When the carbon interstitial in delafossite YCuO2 in R-3m, rhombohedral is calculated with r²SCAN, the change in total magnetization of the cell upon insertion of one C atom is 2 Bohr magnetons.

When Cu2HgSiTe4 in I-42m is calculated with HSE06+D3, the average volume per atom is 26.7 Å³ per atom.

When Sr6Sn2O in P21/c, monoclinic is calculated with HSE, the theoretical E_g^dir is 0.63 eV.

We ran r2SCAN0 on CaPtF6 in R-3 and found that its average volume per atom is 14.9 Å³ per atom. When CaPtF6 (R-3) is measured, the volume is 14.64 Å³/atom (diffraction).

We ran the study of a magnetic slab (r2SCAN) on Co2RuSn in Fm-3m, cubic and found that its theoretical surface band gap in the insulating spin channel is 0.00 eV.

When NaAg7Al8O16 in P-6m2, hexagonal is calculated with HSE, the theoretical band gap is 2.97 eV.

We ran HSE on Ba24FeMo7O48 in P1, triclinic and found that its theoretical band gap is 2.03 eV.

We ran r²SCAN on a ZnGa4As4S(11-20) slab in R3m, rhombohedral and found that its E_ad (intact CH4, r2SCAN) is -0.09 eV.

We ran r²SCAN on CsTaWO6 in Imma, orthorhombic and found that its enthalpy of formation is -2.73 eV per atom.

When Rb2WF6 in I4/mmm is calculated with r2SCAN+U, the D_calc is 4.73 g cm⁻³ and the formation energy with respect to competing phases is 33 meV per atom.

We ran r2SCAN+U on the (001) surface of inverse spinel NiFe2O4 in Imma (remark: may be polar) and found that its E_surf is 1.55 J/m².

When TmNi2Si2 in I4/mmm, tetragonal is calculated with r²SCAN, the enthalpy of formation is -0.88 eV per atom.